| Crystal | Symmetry | Case | Theory | Average volume per atom [Å^3/atom] | measured |
|---|---|---|---|---|---|
| Sn3GeSe4 | R3m | +0.5% uniaxial strain along [0001] | DFT-PBEsol | 26 | - |
| La4RhAg3 | Pmm2 | - | DFT-r2SCAN | 28 | - |
| tetragonal BeCdSe₂ | No. 122 | - | SOGGA | 22 | - |
| monoclinic C₃₄H₂₄S₂ | No. 15 | - | r²SCAN+D3(BJ) | 10 | volume 10.10 Å³/atom (93 K, diffraction) |
| rhombohedral RbNa₂Ag₃P₂ | No. 166 | - | DFT-r2SCAN | 24 | - |
| tetragonal AgInGeSe₄ | No. 82 | - | WC | 26 | - |
| Ba4CuAuBi2 | P4/mmm | - | DFT-HSE06 | 37 | - |
| tetragonal Sc₃Rh₂Pt | No. 123 | under biaxial strain of -2% in the (001) plane | PET-OMAD-S (machine-learned potential) | 16 | - |
| GaSbO4 | C2/m | - | DFT-PBEsol | 13 | - |
| pyrochlore Y₂V₂O₇ | - | - | DFT-PBEsol | 11 | - |
| TaPd7 | I4/mmm | +3% biaxial strain in the (110) plane | DFT-r2SCAN | 16 | - |
| InGa3Al4N8 | P3m1 | +1.5% uniaxial strain along [0001] | DFT-HSE06 | 11 | - |